Computed values

3R-NbS2 [R3m] by PBE+D3(BJ) => density of states within about 0.2 eV of the Fermi level 0.858 states/eV per atom, mean Fermi velocity 2.487 10⁵ m/s, shear modulus (Hill average) 31.81 GPa, Young's modulus (Hill average) 80.42 GPa, elastic constant C11 185.7 GPa, elastic constant C12 62.92 GPa
ScZn4 [I4/mmm] by PW91 => density of states at the Fermi level 0.259 states/eV per atom
In2GaAlO6 [Cm], -0.5% biaxial strain in the (100) plane by DFT (PBE) => energy relative to the unstrained cell 0.395 meV/atom, mean in-plane stress, positive in tension -0.872 GPa
CsLuC2O6 [C2/c], uniaxial strain ε = -2% along [100] by r2SCAN meta-GGA => longest distance from O to its first shell of neighbours 1.290 Å, mean transverse strain 0.574 %
CuAc4HgGe2 [R-3m] by DFT (PBEsol) => density of states within about 0.2 eV of the Fermi level 0.903 states/eV per atom
In2GaN3 [P3m1] by r2SCAN meta-GGA => computed band gap 0.37 eV
AlBN2 [C2/m], at 1.5 gigapascals by HSE06@PBE => computed smallest direct gap 4.371 eV
Sr6Mn2Mo3O18 [P1] by PBE+U => largest spin moment on one atom 3.820 μB
FeCoSn2 [P6/mmm] by DFT (PBE) => density of states within about 0.4 eV of the Fermi level 0.807 states/eV per atom, spin polarisation near the Fermi level -11.95 %, largest spin moment on one atom 1.915 μB
GaAlO3 [Pmn2_1], +1% equibiaxial strain in (001) by r2SCAN meta-GGA => computed band gap 3.09 eV; vs lab value: GaAlO3 (alloy, R-3c): band gap = 6.45 eV (film, XPS energy-loss onset)
BaSrTi2O6 [Fm-3m] by BLYP => computed smallest direct gap 1.868 eV; vs lab value: BaSrTi2O6 (alloy, Pm-3m): smallest direct gap = 3.96 eV (film, optical transmittance)
YScIn2N4 [Cm], [001]–[010] shear strain: +1.5% by DFT (PBE) => electron effective mass 0.15 electron masses
WCrP2I2 [P-6m2] by rev-vdW-DF2 => formation energy 0.22 eV per atom
InTe, free-standing 2D crystal by DFT (PBEsol) => ionization energy 5.47 eV
Ta2NbSi6 [C222], -0.5% equibiaxial strain in (001) by DFT-LDA (remark: doubtful: it includes the strain energy of another functional's geometry) => energy relative to the unstrained cell -4.356 meV/atom
SiNi3 [Pm-3m] by r2SCAN meta-GGA => computed band gap 0.00 eV; vs lab value: band gap = 0 eV (metallic, no gap)
NaMgAs [P4/nmm] by DFT (PBEsol) => elastic constant C33 66.28 GPa, elastic constant C44 16.02 GPa, Poisson's ratio (Hill average) 0.251, longitudinal speed of sound in a polycrystal 4.628 km/s, transverse speed of sound in a polycrystal 2.670 km/s, elastic Debye temperature 311.5 K
TaNbSe2S2I4, sheet by DFT-LDA => computed band gap 1.32 eV
CuPt-ordered InGaSb2 [R3m] by r²SCAN+D4 (remark: doubtful: it includes the strain energy of another functional's geometry) => energy relative to the P-4m2 order 6.792 meV/atom
HfSiO4 [P-3m1], at 2 gigapascals by DFT (PBEsol) => volume 21.8 Å³ per atom; vs lab value: HfSiO4 (I41/amd) at ambient pressure: volume = 10.73 Å³/atom (diffraction)
tetragonal WSi2 [I4/mmm], +2% uniaxial strain along [001], other dimensions held by PET-OMat-S (machine-learned potential) (remark: without LO-TO splitting) => highest zone-center phonon 407 cm⁻¹; vs lab value: WSi2 (I4/mmm): highest zone-centre phonon = 450 cm⁻¹ (film, Raman scattering)
TiSSe, sheet, on the lattice of ZrSSe by r2SCAN meta-GGA (remark: doubtful) => ionization energy 5.93 eV
MoSnHfSe6 [P3m1] by rev-vdW-DF2 => density of states within about 0.2 eV of the Fermi level 0.248 states/eV per atom
NaCl-type CdSe, relaxed from the rocksalt structure by r²SCAN+D4 => formation energy -0.66 eV per atom; vs lab value: CdSe (α (hexagonal), P63mc): formation enthalpy = -136 kJ/mol, or -0.705 eV/atom (298 K)
NbW3S8 [P-6m2], +2% uniaxial strain along [0001] by PBE+D3(BJ) => volume 18.0 Å³ per atom
NaH4N3C3O4 [P-1], uniaxial strain ε = +1% along [001] by PET-MAD-S 1.6+D3(BJ) (machine-learned potential) => volume 9.6 Å³ per atom; vs lab value: unstrained NaH4N3C3O4 (P-1): volume = 9.97 Å³/atom (296 K, diffraction)
MgSc7 [P-6m2] by PET-OMat-S (machine-learned potential) => volume 24.5 Å³ per atom
In6P5As [Pmm2] by GFN1-xTB (tight binding) => volume 26.8 Å³ per atom
GaAlP2 [P3m1] by r2SCAN meta-GGA => volume 20.4 Å³ per atom
SrCeO3 [P3m1], -1.5% equibiaxial strain in (0001) by HSE06 hybrid DFT => computed band gap 3.57 eV
Ba3SrZr2Nb2O12 [I4mm], ε = +1% along [001], all other strain components zero by DFT (PBEsol) => density of states within about 0.4 eV of the Fermi level 0.201 states/eV per atom, energy relative to the unstrained cell 1.418 meV/atom, uniaxial stress, positive in tension 3.194 GPa
ZrTa3Si2 [Pmc21] by DFT (PBEsol) => density of states within about 0.4 eV of the Fermi level 0.592 states/eV per atom